PET-OMAD-S+D3(BJ) (machine-learned potential) gives GaIn₃Te₂Se₂ (P3m1) (remark: without LO-TO splitting) a highest optical phonon frequency at Γ of 253 cm-1.
PET-OMat-S (machine-learned potential) gives TlGaCr₄C₂ (P6̄m2) an elastic stiffness c44 of 84.74 GPa, a Poisson's ratio νH in the Hill approximation of 0.240, a longitudinal sound velocity vl (polycrystalline) of 5.289 km s⁻¹, a transverse acoustic velocity vT in polycrystalline form of 3.095 km s⁻¹ and an elastic Debye temperature θD of 442.6 K.
HSE06@PBE predicts that NaBiSe2 (Fd-3m) has a calculated VBM–CBM gap of 1.95 eV.
PET-OMat-S (machine-learned potential) gives Pb₃Ge₂S₅ (R3̄m) a volume per atom of 24.1 Å3/atom.
optB88-vdW predicts that In₂SeS (R3m) has a bulk modulus B of 30 GPa.
DFT (PBE) predicts that Ga4NP3 (R3m) has an isotropic shear modulus μ (Hill approximation) of 44.17 GPa, a polycrystalline Young's modulus (Hill) of 113.0 GPa, an elastic stiffness c11 of 139.7 GPa, an elastic stiffness c12 of 67.01 GPa, an elastic stiffness c13 of 42.28 GPa and an elastic stiffness c33 of 186.9 GPa.
PET-MAD-S 1.6 (machine-learned potential) gives NbZrSrKO₆ (P4/nmm) (under biaxial strain of +0.75% in the (001) plane) a strain energy of 1.777 meV atom⁻¹ and a mean in-plane stress σ∥ (positive = tensile) of 2.774 GPa.
SCAN predicts that V₂AgLaO₆ (P4/mmm) has a calculated VBM–CBM gap of 0.00 eV.
PET-OMat-S+D3(BJ) (machine-learned potential) predicts that ZrHfSi₂O₈ (I4̄m2) (uniaxially strained by +1% along [001]) has a volume per atom of 11.0 Å3/atom.
r2SCAN meta-GGA predicts that beta-brass (CuZn) (Pm-3m) has a heat of formation of -0.10 eV atom⁻¹. When it is measured, the formation enthalpy is -23 kJ/mol.
DFT (PBE) gives Sn₂Cu₃Ni₃ (R3̄m) (at 5 GPa) a dilatation ΔV/V of -3.316 %.
MACE-MPA-0 (machine-learned potential) predicts that Mg₄GeSiO₈ (P3m1) has a heat of formation of -2.67 eV atom⁻¹.
DFT-LDA gives IrCoAl4 (P4/mmm) a frequency of the lowest Γ-point optical mode (negative values denote imaginary frequencies) of 128.8 cm-1.
LAK gives hexagonal ReB2 (P63/mmc) (at 8 GPa) a volume per atom of 9.0 Å3/atom. Experiment gives ReB2 (P63/mmc) at ambient pressure a volume of 9.08 Å³/atom (diffraction).
DFT (PBEsol) predicts that K2PtC2 (P-3m1) (+2% biaxial strain in the (0001) plane, other dimensions held) has a strain energy of 2.970 meV atom⁻¹ and a mean in-plane stress σ∥ (positive = tensile) of 1.055 GPa.
DFT-LDA gives calcite-type zinc carbonate an electron band mass of 0.68 m_e.